Computed values

| compound | symmetry | system | functional | remark | highest optical phonon frequency at Γ [1/cm] | experiment |
|---|---|---|---|---|---|---|
| Ta2MoOs | Fm-3m | +1.5% biaxial strain in the (001) plane | SevenNet-l3i5 (machine-learned potential) | without LO-TO splitting | 143 | - |
| Ga4NAs2Sb | Pmm2 | - | PBEsol | without LO-TO splitting | 541 | - |
| AlB2-type HfB2 | P6/mmm | +0.8% uniaxial strain along [0001] | r²SCAN | without LO-TO splitting | 828 | - |
| ordered Cd0.5Hg0.5Se0.5Te0.5 | R3m, No. 160 | - | Stillinger-Weber (force field) | without LO-TO splitting | 240 | - |
| PbTiO3 (lead titanate) | Pm-3m, No. 221 | - | PBE | without LO-TO splitting | 464 | PbTiO3 (tetragonal perovskite, P4mm): highest zone-centre phonon = 626.8 cm⁻¹ (ceramic, 300 K, unpolarised Raman) |
| ordered K0.8Na0.2Cl | I4/m, No. 87 | under 2 GPa | PBE | without LO-TO splitting | 190 | - |
| Ag3CuBr4 | R-3m, No. 166 | - | PBE | without LO-TO splitting | 130 | - |
| La2Si2O7 (lanthanum disilicate) | Fd-3m, No. 227 | under uniaxial strain of -1.6% in the [001] direction | MACE-MPA-0+D3(BJ) (machine-learned potential) | without LO-TO splitting | 689 | - |
| Sr2PdO3 | Immm, No. 71 | - | r²SCAN | without LO-TO splitting | 628 | - |
| ordered Hf0.5Zr0.5NbO4 | Pm, No. 6 | - | MACE-MPA-0 (machine-learned potential) | without LO-TO splitting | 702 | - |
| GeSi2 | P-3m1, No. 164 | under uniaxial strain of +2.4% in the [1-100] direction, other dimensions fixed | Tersoff (force field) | without LO-TO splitting | 507 | - |
| hcp iron | - | under uniaxial strain of -1.5% in the [11-20] direction | PET-OMAD-S (machine-learned potential) | without LO-TO splitting | 292 | - |
| ZrNbMn | Imma, No. 74 | - | SevenNet-0 (machine-learned potential) | doubtful: it relaxed to a cell whose proportions differ from the given one's by over 8%; without LO-TO splitting | 199 | - |
| RuCu2Al | Fm-3m, No. 225 | - | PBEsol | without LO-TO splitting | 277 | - |
| Ge3Si | R-3m | +0.5% biaxial strain in the (0001) plane | Tersoff (force field) | without LO-TO splitting | 496 | - |
| TiNb2N3 | P-3m1, No. 164 | - | MACE-MPA-0 (machine-learned potential) | without LO-TO splitting | 532 | - |
| Mn5FeSn2 | Amm2, No. 38 | - | PET-OMat-S (machine-learned potential) | without LO-TO splitting | 271 | - |
| RhPt | R-3m, No. 166 | - | PBEsol | without LO-TO splitting | 232 | - |
| MgGeSi2N4 | I-4, No. 82 | - | PET-OMat-S (machine-learned potential) | without LO-TO splitting | 870 | - |
| RuCo2Si6 | P-3m1, No. 164 | - | SevenNet-0 (machine-learned potential) | without LO-TO splitting | 369 | - |
| ZrGeO4 (zirconium germanate) | Cmmm, No. 65 | - | PBEsol | without LO-TO splitting | 781 | ZrGeO4 (I41/a): highest zone-centre phonon = 802 cm⁻¹ (powder, Raman spectroscopy) |
| KBiO2 | R-3m, No. 166 | - | MACE-MPA-0 (machine-learned potential) | without LO-TO splitting | 360 | - |
| InAlO3 | R32, No. 155 | - | PBEsol | without LO-TO splitting | 668 | - |
| MnFePt2Ni4 | Pmmm, No. 47 | - | PET-OMat-S (machine-learned potential) | without LO-TO splitting | 248 | - |